DFT results

Ni2OTe (space group P3m1)
functional: PBEsol
mean atomic volume: 15 Å3/atom

YP2 (space group P6/mmm)
functional: LDA
computed band gap: 0.0 eV

ordered Mo0.5W0.5S2 (space group P-6m2), (0001) plane strained biaxially by +1%
functional: PET-OMat-S+D3(BJ) (machine-learned potential)
E_strain: 2.777 meV/atom
⟨σ∥⟩ (tension positive): 2.550 GPa

ordered Ga0.5Al0.5Sb (space group Pmc2_1)
functional: rSCAN
computed band gap: 0.8 eV

Ni5Gd (space group P6/mmm), +1.5% strain applied along the [11-20] axis
functional: PBEsol
mean atomic volume: 13 Å3/atom
lab value: unstrained Ni5Gd (P6/mmm): volume = 13.79 Å³/atom (diffraction)

MnO2 (space group P4_2nm), (001) plane strained biaxially by -2%
functional: PBE
strain along the (001) plane normal: 1.586 %

CoAgO2 (space group R-3m)
functional: PET-OMat-S (machine-learned potential)
mean atomic volume: 11 Å3/atom

NiScP (space group F-43m)
functional: PBEsol
Poisson's ratio (Hill): 0.271
polycrystalline longitudinal sound velocity: 6.969 km/s
transverse sound velocity vt of the polycrystalline aggregate: 3.904 km/s
Debye temperature derived from elastic moduli: 527.3 K

ordered Se1.5S5.5As (space group P-1), +1.6% strain applied along the [001] axis
functional: PET-OMat-S+D3(BJ) (machine-learned potential)
mean atomic volume: 23 Å3/atom

CuMg2PAs (space group P3m1)
functional: PBE
remark: without LO-TO splitting
highest optical phonon frequency at Γ: 351 1/cm

FeZn2Si (space group Fm-3m), under 12 GPa
functional: PBE
remark: doubtful
mean magnitude of the group velocity on the Fermi surface: 3.104 10⁵ m/s

Si2GeO6 (space group C2), (001) plane strained biaxially by +2.4%
functional: r2SCAN
remark: doubtful
mh* (harmonic average over directions): 3.187 m_0

SiGe5 (space group I-4m2), under 4.5 GPa
functional: GW (G0W0 from PBE)
computed band gap: 0.8 eV

TaLuO4 (space group P1)
functional: MACE-MPA-0 (machine-learned potential)
Voigt–Reuss–Hill shear modulus: 64.67 GPa
VRH Young's modulus: 169.4 GPa
frequency of the highest optical mode at Γ in the computed cell: 814.4 1/cm
ΔE vs. P2/c order: 63.93 meV/atom
Poisson's ratio (Hill): 0.310
polycrystalline longitudinal sound velocity: 5.086 km/s

CdCu3O4 (space group Pm)
functional: PBE
formation energy per atom: -0.5 eV/atom

PdFe3Li3O8 (space group R-3m)
functional: LDA
magnetization M: 0.9 Bohr magnetons per atom

PtTe (space group R-3m)
functional: WC
electronic density of states near the Fermi level (within about 0.2 eV): 0.461 states/eV per atom
mean magnitude of the group velocity on the Fermi surface: 8.222 10⁵ m/s

MnSe (space group P6_3/mmc), constrained to the MnTe lattice
functional: LDA
maximum local spin moment: 4.105 Bohr magnetons

ZrNb3Si4 (space group Pmm2)
functional: LDA
mean atomic volume: 16 Å3/atom

VPbS3 (space group Pm-3m)
functional: r2SCAN
unit-cell edge length a: 4.655 Å
D_calc: 5.834 g cm⁻³
average nearest-neighbour interatomic distance: 2.520 Å

VHfSe4 (space group Pc), (001) plane strained biaxially by +0.75%
functional: PBEsol
electronic density of states near the Fermi level (within about 0.4 eV): 0.443 states/eV per atom
spin polarization around the Fermi energy: 70.29 %
maximum local spin moment: 1.334 Bohr magnetons
E_strain: 0.965 meV/atom
⟨σ∥⟩ (tension positive): 0.978 GPa

TiBaO3 (space group Pm-3m), constrained to the SrTiO3 lattice
functional: PBE
remark: without LO-TO splitting
highest optical phonon frequency at Γ: 496 1/cm
lab value: unstrained TiBaO3 (tetragonal perovskite, P4mm): highest zone-centre phonon = 520 cm⁻¹ (powder, 300 K, Raman spectroscopy)

WSe2, freestanding sheet, biaxially strained in plane by +1%
functional: PBE
E_vac − E_VBM: 5.1 eV

ZrO2 (space group P4_2/nmc), under 3 GPa
functional: r2SCAN
εs: 46
lab value: ZrO2 (tetragonal, P42/nmc) at ambient pressure: static permittivity = 26 (ceramic, 298 K, at 100 kHz)

V2NbTiTa2C4 (space group Pm)
functional: MACE-MPA-0 (machine-learned potential)
remark: without LO-TO splitting
highest optical phonon frequency at Γ: 673 1/cm

NbP (space group I4_1md), +1.5% biaxial strain parallel to (110), zero out-of-plane strain
functional: PBEsol
E_strain: 10.08 meV/atom
⟨σ∥⟩ (tension positive): 6.978 GPa

SnMg4SiO8 (space group C2/m)
functional: HSE06@PBE
computed band gap: 4.7 eV

CuAu-ordered InCuSe2, under 2 GPa
functional: LDA
remark: doubtful: the k-mesh, or the interpolation on it, may be too coarse
elastic stiffness constant C44: 30.80 GPa
Poisson's ratio (Hill): 0.372
polycrystalline longitudinal sound velocity: 4.205 km/s
transverse sound velocity vt of the polycrystalline aggregate: 1.897 km/s
Debye temperature derived from elastic moduli: 224.0 K
lab value: InCuSe2 (I-42d) at ambient pressure: Poisson's ratio = 0.35 (polycrystal, 295 K, from pulse-echo speeds of sound), transverse speed of sound = 1.982 km/s (polycrystal, 295 K, ultrasonic pulse-echo); InCuSe2 (chalcopyrite, I-42d) at ambient pressure: Debye temperature = 221.9 K; InCuSe2 (diamond-like, I-42d) at ambient pressure: longitudinal speed of sound = 3.77 km/s (literature experiment)

AgIn2Au (space group Cmmm)
functional: PBE
formation energy per atom: 0.0 eV/atom

FeRuBi2O6 (space group R3), [0001] axis strained by +1.6%, remaining dimensions unchanged
functional: PBEsol
computed band gap: 0.0 eV

ordered In0.75Al0.25N (space group P3m1)
functional: PBEsol
remark: doubtful: the gap is so narrow that the bands may be inverted
mh* (harmonic average over directions): 0.118 m_0

Ga2GeSiO7 (space group Cm)
functional: PBEsol
computed band gap: 3.1 eV